Calculated properties

compound, symmetry, system, measured, functional, result
Ba2HF3, "R3m, #160", "O at the F position (O_{F}) (site 3 of 3), substituted fraction x = 1/12", -, SevenNet-l3i5 (machine-learned potential), substitution energy 3.03 eV
TiVO4, "P-421m, #113", "neutral O vacancy (Vac_{O}) (next to 2 Ti and 1 V), 24-atom host supercell, chemical potentials taken from the elemental phases", -, PBEsol, defect formation energy 3.89 eV
AlSb, F-43m, -, volume = 28.86 Å³/atom (diffraction), MACE-MPA-0 (machine-learned potential), volume 29.9 Å³/atom
2H-CaGe2, -, -, -, PBE, density of states within about 0.4 eV of the Fermi level 0.117 states/eV per atom